Task: estimate the r2SCAN+rVV10 result for GaSiTe [R-3m].
Answer: effective mass of conduction electrons within the a–b plane 0.26 m₀ and electron effective mass along the c axis 0.29 m₀

Q: What does r²SCAN give for Sc2GeSe [R-3m]?
A: The Sc 3d orbital occupancy per atom is 1.8, the E_F-referenced center of mass of the occupied Sc 3d partial DOS is -2.31 eV, the Ge 4s orbital occupancy per atom is 1.5, the E_F-referenced center of mass of the occupied Ge 4s partial DOS is -8.18 eV, the Ge 4p orbital occupancy per atom is 3.4 and the E_F-referenced center of mass of the occupied Ge 4p partial DOS is -1.69 eV.

Q: What does r2SCAN+rVV10 give for C16H13N3O2 [P-1]?
A: The C 2p orbital occupancy per atom is 2.8, the occupied C 2p band center relative to the valence band maximum is -5.01 eV, the H 1s orbital occupancy per atom is 0.7, the occupied H 1s band center relative to the valence band maximum is -5.64 eV, the O 2p orbital occupancy per atom is 4.3 and the occupied O 2p band center relative to the valence band maximum is -3.96 eV.

Q: What does r²SCAN give for Mg3Pd4Ag [R-3m]?
A: The volume is 15.7 A^3/atom.

Task: estimate the r²SCAN result for CaNiCuP2 [I-4m2].
Answer: Ca 3d projected DOS at the Fermi level (states/eV per Ca atom) 0.13, Ni 3d projected DOS at the Fermi level (states/eV per Ni atom) 0.44, Cu 3d projected DOS at the Fermi level (states/eV per Cu atom) 0.093 and P 3p projected DOS at the Fermi level (states/eV per P atom) 0.23

Task: estimate the r2SCAN+rVV10 result for TbFe(CN)6·4H2O [Cmcm].
Answer: elastic tensor component C44 21.3 GPa, elastic tensor component C55 11.0 GPa and elastic tensor component C66 9.5 GPa

Task: estimate the r²SCAN result for Mg14CrVO16 [P4/mmm].
Answer: average spin moment per Cr atom including induced moments 3.98 Bohr magnetons and average spin moment per V atom including induced moments 2.96 Bohr magnetons

Task: estimate the r²SCAN result for HoRh6Ge4 [P-6m2].
Answer: ρλ product along the least favorable axis 24.7 ×10⁻¹⁶ Ω m²

Task: estimate the r²SCAN result for BaLaPt10 [Pmmm].
Answer: CIELAB lightness L* 84, CIE 1976 a* coordinate -2, b* coordinate in CIELAB colour space 3 and C*_ab 3

Task: estimate the r2SCAN shifted to the HSE06 gap result for CdSO4·H2O [P21/c].
Answer: n (λ = 589 nm, E at 7° to c) 1.62, refractive index n_b at 589 nm 1.65 and index of refraction at 589 nm approximately perpendicular to the bc-plane 1.67
In the lab, it shows a refractive index of 1.624 (powder, at 589 nm, middle principal value, grain immersion in white light).

Task: estimate the r2SCAN+rVV10 result for ZnMnAl4Se8 [P-4].
Answer: elastic tensor component C16 1.3 GPa

Task: estimate the r2SCAN + SOC result for KPbYCl6 [P-31c].
Answer: hole-band spin splitting 0.00 meV, α (VB spin splitting) 0.00 eV Å, CB spin splitting 0.00 meV and conduction band spin splitting parameter α_c 0.00 eV Å

Task: estimate the r²SCAN result for CeNiP [P63/mmc].
Answer: shortest Ni–P distance 2.28 Å, shortest Ce–P distance 3.02 Å and shortest Ce–Ni distance 3.03 Å

Task: estimate the r2SCAN+rVV10 result for AlSiTe [R-3m].
Answer: electron DOS effective mass 2.2 m₀, effective density of states in the conduction band at 300 K 8.4e+19 per cm³, energy separation between the two lowest conduction bands 0.04 eV, hole effective mass m_h* 0.38 m₀, hole density-of-states effective mass 0.59 m₀ and 300 K effective density of valence-band states N_V 1.2e+19 per cm³

Q: What does r²SCAN give for La2PtGe [P21/m]?
A: The 450 nm reflectance is 44 %, the 550 nm reflectance is 47 %, the 633 nm reflectance is 52 % and the 650 nm reflectance is 52 %.

Task: estimate the r2SCAN shifted to the HSE06 gap result for Li2AgRhF8 [Cmmm].
Answer: calculated onset–gap separation (E_onset − E_gap) 0.01 eV, direct absorption onset at α = 10 μm⁻¹ 2.89 eV, α at 589 nm (direct transitions only) 2.1 per μm and ideal solar conversion efficiency of a 0.5 micron thick PV cell without phonon-assisted absorption 15.8 %

Q: What does r²SCAN give for Cs2CO3 [Pnma]?
A: The volume is 21.9 A^3/atom.
As measured, Cs2CO3 (P21/c) has a volume of 21.21 Å³/atom (diffraction).

Q: What does r²SCAN give for RbAlSiO4 [P63]?
A: The effective mass of conduction electrons within the a–b plane is 0.47 m₀ and the electron effective mass along the c axis is 0.49 m₀.

Task: estimate the r²SCAN result for Zr2Co3Ge [R-3m].
Answer: ħω_p 3.84 eV, RMS Fermi velocity 3.64 ×10⁵ m/s, ρ_0λ product 13.0 ×10⁻¹⁶ Ω m², lowest plasma frequency ω_p 3.05 eV, largest principal plasma frequency 5.07 eV and ρλ product along the best axis 8.20 ×10⁻¹⁶ Ω m²

Task: estimate the r²SCAN result for ScMg4Pd5 [P4/mmm].
Answer: ε_2^inter(3 eV) 7.7 and ε_2^inter(5 eV) 6.1

Q: What does r²SCAN give for WMnFe4 [F-43m]?
A: The ε_2^inter(3 eV) is 21 and the ε_2^inter(5 eV) is 10.

Task: estimate the r²SCAN result for Ba2Y2O5 [P4/mmm].
Answer: D_calc 5.46 g/cm^3

Task: estimate the r²SCAN result for Pr3Ni6Ga2 [Im-3m].
Answer: ħω_p 1.91 eV, RMS Fermi velocity 1.83 ×10⁵ m/s, ρ_0λ product 27.9 ×10⁻¹⁶ Ω m² and current spin polarization 16 %

Q: What does r²SCAN give for In4Ga4Sn [I4/mmm]?
A: The ε_2^inter(3 eV) is 5.5 and the ε_2^inter(5 eV) is 1.2.

Task: estimate the r²SCAN result for La2IrAuC [P4/mmm].
Answer: average net Bader charge per La atom 1.63 e, average net Bader charge per Ir atom -0.67 e, average net Bader charge per Au atom -1.28 e and average net Bader charge per C atom -1.31 e

Task: estimate the r²SCAN result for NaZnPOS3 [P1].
Answer: ΔE_f -1.13 eV atom⁻¹

Task: estimate the HSE06 result for RbMnP3O9 [Pnma].
Answer: calculated bandgap 5.41 eV

Q: What does r²SCAN give for Cs4AmF10 [C2/m]?
A: The electron DOS effective mass is 16 m₀, the effective density of states in the conduction band at 300 K is 1.7e+21 per cm³, the CB1–CB2 separation within the CBM spin channel is 0.00 eV, the energy separation to the opposite-spin conduction band minimum is 1.40 eV, the hole effective mass m_h* is 35 m₀ and the hole density-of-states effective mass is 12 m₀.

Task: estimate the r2SCAN+rVV10 result for ordered LiInTe1.5S0.5 [C2].
Answer: average net Bader charge per Li atom 0.88 e, average net Bader charge per In atom 0.97 e, average net Bader charge per Te atom -0.84 e and average net Bader charge per S atom -1.17 e

Q: What does r2SCAN+rVV10 give for K2TiBr4Cl2 [C2/m]?
A: The bandgap pressure coefficient α_P is -21.4 meV/GPa, the calculated change in band gap per unit volumetric strain is 0.39 eV, the calculated hydrostatic deformation potential of the lowest direct gap (dE/d ln V) is 0.42 eV and the bulk modulus −V(∂P/∂V) is 18.4 GPa.

Task: estimate the r²SCAN result for Chevrel-phase YMo6S8.
Answer: K_0 95 GPa

Task: estimate the r²SCAN result for Ca5SnS6 [C2/m].
Answer: shortest Ca–S distance 2.82 Å and shortest Sn–S distance 2.91 Å